Calculated properties

Within PBEsol, UCoGeH2 (P63/mmc) is found to have a calculated band gap of 0.00 eV.

Within r²SCAN, Mg₅Rh₄Hg₂ (No. 123) is found to have a calculated band gap of 0.00 eV.

Within DD-RSH-CAM with spin-orbit coupling, CsSnF3 (R3m) is found to have a calculated band gap of 5.96 eV.

Tl₄Sr₃O₅ (No. 11) was studied in HSE06, where its calculated band gap equals 2.66 eV.

Within HSE06, RbHfAsS (No. 160) is found to have a calculated band gap of 0.99 eV.

Within HSE06, half-Heusler HfRhAs is found to have a calculated band gap of 0.99 eV.

TbH₂Cl (No. 166) was studied in HSE06+D3 (remark: 4f levels left out), where its calculated band gap equals 2.45 eV.

Within HSE06, lanarkite-type Pb₂MoO₅ is found to have a calculated band gap of 3.78 eV. When Pb2MoO5 (C2/m) is measured, the band gap is 4.25 eV (single crystal, optical absorption edge).

Within HSE06, Al₇Ge₂P₇ (No. 160) is found to have a calculated band gap of 0.87 eV.

AuAl3 (Cmcm) (no spin) was studied in r²SCAN, where its calculated band gap equals 0.00 eV.

Within r²SCAN, CaPbBi₂Te₅ (No. 156) is found to have a calculated band gap of 0.00 eV.

Within HSE06, AlIrF6 (P21/c) is found to have a calculated band gap of 3.80 eV.

Within r²SCAN, BaHf₆Ta₂Sb₄S₂₄ (No. 1) is found to have a calculated band gap of 1.39 eV.

CuZn3AlSe2S3 (C222) was studied in HSE06, where its calculated band gap equals 2.57 eV.

Li₂HfZrCo₂Si₂ (No. 115) was studied in r²SCAN, where its calculated band gap equals 1.37 eV.

Within r²SCAN, NaLiMg₂Sb₂O₈ (No. 82) is found to have a calculated band gap of 2.87 eV.

Within r²SCAN+rVV10, SrSc₂Sn₂Se (No. 59) is found to have a calculated band gap of 0.00 eV.

Ti₂Si₂O₇ (No. 12) was studied in r²SCANh, where its calculated band gap equals 2.39 eV.

Within r²SCAN, TiCr₂B₄ (No. 71) (spin-unpolarized) is found to have a calculated band gap of 0.00 eV.

Ga₂AlSe₂S₂ (No. 194) was studied in HSE06, where its calculated band gap equals 2.32 eV.

SrTiSiO₅ (No. 14) was studied in HSE06, where its calculated band gap equals 4.71 eV.

BiInF₆ (No. 148) was studied in G0W0 with spin-orbit coupling, where its calculated band gap equals 6.95 eV.

Within r²SCAN, Ag₂GaAl₂C (No. 147) is found to have a calculated band gap of 0.00 eV.

Within HSE06, MgCdZn2S4 (P-4m2) is found to have a calculated band gap of 3.07 eV.